VZn3 (Pm-3m): calculated and measured properties

### Lattice constant a
| source | value | notes |
|---|---|---|
| PBEsol | 3.765 Å | calculated |
| r2SCAN | 3.78 Å | calculated |
| PBE | 3.824 Å | calculated |
| expt. | 3.848 Å | diffraction |

### Volume
| source | value | notes |
|---|---|---|
| WC | 13.33 Å³/atom | calculated |
| LDA | 12.78 Å³/atom | calculated |
| PET-OMat-S (machine-learned potential) | 14.02 Å³/atom | calculated |
| r2SCAN+D3(BJ)-ATM | 13.34 Å³/atom | calculated |
| vdW-DF-C09 | 13.18 Å³/atom | calculated |
| PBE | 13.98 Å³/atom | calculated |
| PBEsol | 13.34 Å³/atom | calculated |
| SevenNet-0 (machine-learned potential) | 14.08 Å³/atom | calculated |
| r2SCAN | 13.51 Å³/atom | calculated |
| AM05 | 13.12 Å³/atom | calculated |
| MACE-MPA-0 (machine-learned potential) | 14.05 Å³/atom | calculated |
| SevenNet-l3i5 (machine-learned potential) | 14.07 Å³/atom | calculated |
| rSCAN | 13.46 Å³/atom | calculated |
| PET-OMAD-S (machine-learned potential) | 13.28 Å³/atom | calculated |
| expt. | 14.24 Å³/atom | diffraction |